DFT results

crystal & space group & case & expt. & functional & remark & highest zone-center phonon frequency [cm⁻¹] \\
\hline
Pb₅SnS₄Se₂ & P1, triclinic & - & - & PET-OMat-S (machine-learned potential) & without LO-TO splitting & 211 \\
GaN & - & - & highest zone-centre phonon 692 cm⁻¹ (300 K, inelastic x-ray scattering) & DFT-LDA & without LO-TO splitting & 699 \\
Sn₃N₄ & I4̄3d, cubic & - & - & PET-OMAD-S+D3(BJ) (machine-learned potential) & without LO-TO splitting & 703 \\
SrPbTi₂O₆ & P4/mmm, tetragonal & +0.75% biaxial strain in the (001) plane & - & PET-MAD-S 1.6 (machine-learned potential) & without LO-TO splitting & 719 \\
CaCuF₃ & P2/m, monoclinic & - & - & DFT (PBE) & without LO-TO splitting & 535 \\
NbSe2 & - & sheet & - & MACE-MPA-0 (machine-learned potential) & without LO-TO splitting & 288 \\
HgZnSe₂ & R3m, rhombohedral & - & - & AM05 & without LO-TO splitting & 224 \\
AgO & P42/mmc & +0.75% biaxial strain in the (001) plane & - & DFT (PBEsol) & without LO-TO splitting & 473 \\
KAlZr2O6 & Amm2 & - & - & SevenNet-l3i5+D3(BJ) (machine-learned potential) & without LO-TO splitting & 846 \\
LaGa₆ & Pm3̄m, cubic & - & - & DFT (PBEsol) & without LO-TO splitting & 398 \\
MgCl₂ & Pnnm, orthorhombic & - & - & DFT (r2SCAN) & without LO-TO splitting & 320 \\
InAgOTe & P3m1, trigonal & - & - & MACE-MPA-0 (machine-learned potential) & doubtful: it relaxed to a cell whose proportions differ from the given one's by over 8%; without LO-TO splitting & 347 \\
In₂PAs & R3̄m, rhombohedral & - & - & GFN1-xTB (tight binding) & without LO-TO splitting & 283 \\
AuBS₂ & I4̄2d, tetragonal & - & - & PET-OMAD-S (machine-learned potential) & without LO-TO splitting & 619 \\
CoPtAgAl & F-43m & on the lattice of RuPtAgAl & - & DFT (PBEsol) & without LO-TO splitting & 227 \\
SnGa₇ & R3, rhombohedral & - & - & DFT (PBE) & without LO-TO splitting & 158 \\
C & - & sheet, +3.2% biaxial strain in its plane & - & PET-OMat-S (machine-learned potential) & without LO-TO splitting & 1370 \\
ZrN & Fm3̄m, cubic & on the lattice of TiN & - & DFT (PBEsol) & without LO-TO splitting & 739 \\
HgZnS₂ & R3m, rhombohedral & - & - & AM05 & without LO-TO splitting & 343 \\
Zr₂As₃PS₁₂ & Pm, monoclinic & +0.75% shear strain between [001] and [010] & - & DFT (PBE) & without LO-TO splitting & 607 \\
HfTiGe₂ & R3̄m, rhombohedral & - & - & PET-OMAD-S (machine-learned potential) & without LO-TO splitting & 285 \\
WTe₂ & - & sheet & - & revPBE & without LO-TO splitting & 238 \\
NbOI2 & C2 & -3% uniaxial strain along [001], other dimensions held & unstrained NbOI2 (C2): highest zone-centre phonon 612 cm⁻¹ (Raman) & MACE-MPA-0+D3(BJ) (machine-learned potential) & without LO-TO splitting & 468 \\
KLiTe2 & P63/mmc & - & - & DFT (r2SCAN) & without LO-TO splitting & 200 \\